Calculated properties

DD-RSH-CAM predicts that neutral vanadium on the Li site in LiVN$_2$ in I$\bar{4}$2d (supercell of 40 atoms) (remark: doubtful: the moment doesn't fit the electron count, so bands are partly filled on this k-mesh) has a computed maximum bandgap in the neighbourhood of the Fermi energy of 1.011 eV, a computed gap between the highest occupied and lowest unoccupied levels of 0.000 eV, a total spin magnetic moment of the cell of 3.75 Bohr magnetons and a largest local magnetic moment (spin contribution) of 1.951 Bohr magnetons.

ωB97X predicts that the Ca$_{\mathrm{Cd}}$ defect in sphalerite-type CdSe (1/16 substitution) has a computed maximum bandgap in the neighbourhood of the Fermi energy of 5.583 eV and a computed gap between the highest occupied and lowest unoccupied levels of 5.583 eV. In the lab, undoped CdSe (zincblende, F-43m) shows a band gap of 1.7 eV (300 K).

r²SCAN+D3(BJ)-ATM predicts that the neutral V$_{\mathrm{Se}}$ defect in a sheet of ScSeCl (supercell of 36 atoms) has a computed maximum bandgap in the neighbourhood of the Fermi energy of 1.414 eV and a computed gap between the highest occupied and lowest unoccupied levels of 0.000 eV.

HSE predicts that the neutral V$_{\mathrm{O}}$ defect (next to 3 Ga and 1 In) in In$_2$Ga$_2$SnO$_8$ in C2/m (supercell of 39 atoms) (remark: doubtful: the cell isn't fully relaxed) has a computed maximum bandgap in the neighbourhood of the Fermi energy of 1.834 eV and a computed gap between the highest occupied and lowest unoccupied levels of 1.834 eV.

r²SCANh gives the Si$_{\mathrm{O}}$ defect (next to 1 Ti) in BaTiO$_3$ in Pm (1/18 substitution) (remark: doubtful: the cell isn't fully relaxed) a computed maximum bandgap in the neighbourhood of the Fermi energy of 1.542 eV and a computed gap between the highest occupied and lowest unoccupied levels of 1.225 eV. Experiment gives undoped BaTiO3 (tetragonal, P4mm) a band gap of 3.3 eV.

DFT-LDA predicts that Br substituting for Se (site 5 of 6) in MgCdSe2 in Cm (1 in 18) has a computed maximum bandgap in the neighbourhood of the Fermi energy of 1.137 eV and a computed gap between the highest occupied and lowest unoccupied levels of 0.000 eV.

DFT-LDA predicts that scheelite-type LaAsO$_4$ has a computed maximum bandgap in the neighbourhood of the Fermi energy of 4.320 eV and a computed gap between the highest occupied and lowest unoccupied levels of 4.320 eV.

DD-RSH-CAM predicts that O substituting for F in MnTiF6 in Fm-3m (1 in 24) has a computed maximum bandgap in the neighbourhood of the Fermi energy of 7.081 eV, a computed gap between the highest occupied and lowest unoccupied levels of 7.081 eV, a total spin magnetic moment of the cell of 19 Bohr magnetons and a largest local magnetic moment (spin contribution) of 4.554 Bohr magnetons.

HSE predicts that CsKNaP in P$\bar{3}$m1 has a computed maximum bandgap in the neighbourhood of the Fermi energy of 0.984 eV and a computed gap between the highest occupied and lowest unoccupied levels of 0.984 eV.

DFT-LDA gives the neutral Mg$_{\mathrm{i}}$ defect in Ca$_3$MgO$_4$ in Pmmm (supercell of 32 atoms) a computed maximum bandgap in the neighbourhood of the Fermi energy of 2.836 eV and a computed gap between the highest occupied and lowest unoccupied levels of 0.130 eV.

HSE03 gives the Cu$_{\mathrm{Ge}}$ defect in double perovskite MgLa$_2$GeO$_6$ (1/4 substitution) a computed maximum bandgap in the neighbourhood of the Fermi energy of 3.490 eV, a computed gap between the highest occupied and lowest unoccupied levels of 0.610 eV, a total spin magnetic moment of the cell of 1 Bohr magnetons and a largest local magnetic moment (spin contribution) of 0.531 Bohr magnetons.

DFT-LDA gives Zn$_2$Si$_3$O$_8$ in C2/m a computed maximum bandgap in the neighbourhood of the Fermi energy of 3.380 eV and a computed gap between the highest occupied and lowest unoccupied levels of 3.380 eV.

HSEsol gives ordered In$_{0.75}$Al$_{0.25}$P$_{0.75}$As$_{0.25}$ in Cm a computed maximum bandgap in the neighbourhood of the Fermi energy of 1.646 eV and a computed gap between the highest occupied and lowest unoccupied levels of 1.646 eV.

RS-DDH predicts that P substituting for Se in AgAlSSe in I212121 (1 in 8) has a computed maximum bandgap in the neighbourhood of the Fermi energy of 1.546 eV, a computed gap between the highest occupied and lowest unoccupied levels of 1.099 eV, a total spin magnetic moment of the cell of 1 Bohr magnetons and a largest local magnetic moment (spin contribution) of 0.322 Bohr magnetons.

DSH predicts that MgZn$_2$S$_3$ in P31m has a computed maximum bandgap in the neighbourhood of the Fermi energy of 4.381 eV and a computed gap between the highest occupied and lowest unoccupied levels of 4.381 eV.

PBE0 gives the Bi$_{\mathrm{Cd}}$ defect in CdCrF$_6$ in R$\bar{3}$ (1/4 substitution) (remark: doubtful) a computed maximum bandgap in the neighbourhood of the Fermi energy of 1.465 eV.

r²SCAN+rVV10 predicts that the Zr$_{\mathrm{Sn}}$ defect (6-fold site) in ordered SnGe$_{0.5}$Si$_{1.5}$N$_4$ in R3m (1/4 substitution) has a computed maximum bandgap in the neighbourhood of the Fermi energy of 1.851 eV and a computed gap between the highest occupied and lowest unoccupied levels of 1.851 eV.

HSE gives rock-salt CaO in Fm$\bar{3}$m a computed maximum bandgap in the neighbourhood of the Fermi energy of 5.313 eV and a computed gap between the highest occupied and lowest unoccupied levels of 5.313 eV. As measured, it has a band gap of 6.9 eV (direct, from optical data).

r²SCAN0 gives a neutral Ba vacancy in BaAgI3 in C2/m (30-atom cell) a computed maximum bandgap in the neighbourhood of the Fermi energy of 3.151 eV, a computed gap between the highest occupied and lowest unoccupied levels of 0.402 eV, a total spin magnetic moment of the cell of 0.000 Bohr magnetons and a largest local magnetic moment (spin contribution) of 0.317 Bohr magnetons.

PBE0 gives ordered Cd$_{0.25}$Hg$_{0.25}$Zn$_{0.5}$Se in Pm a computed maximum bandgap in the neighbourhood of the Fermi energy of 1.829 eV and a computed gap between the highest occupied and lowest unoccupied levels of 1.829 eV.

HSE predicts that α-BeO has a computed maximum bandgap in the neighbourhood of the Fermi energy of 9.626 eV and a computed gap between the highest occupied and lowest unoccupied levels of 9.626 eV. Experiment gives it a band gap of 10.6 eV (wurtzite).

DD-r²SCANH predicts that the As$_{\mathrm{N}}$ defect in Ba$_3$NF$_3$ in P2$_1$/m (1/4 substitution) has a computed maximum bandgap in the neighbourhood of the Fermi energy of 3.185 eV and a computed gap between the highest occupied and lowest unoccupied levels of 3.185 eV.

HSE predicts that the Mo$_{\mathrm{Mg}}$ defect in chalcopyrite MgSiAs$_2$ (1/10 substitution) has a computed maximum bandgap in the neighbourhood of the Fermi energy of 1.136 eV and a computed gap between the highest occupied and lowest unoccupied levels of 1.136 eV. When undoped MgSiAs2 (I-42d) is measured, the band gap is 1.83 eV.

r²SCAN+D3(BJ)-ATM predicts that AgNCO in Cmcm has a computed maximum bandgap in the neighbourhood of the Fermi energy of 2.369 eV and a computed gap between the highest occupied and lowest unoccupied levels of 2.369 eV. As measured, AgNCO (Cmcm) has an optical gap of 4.0 eV (optical).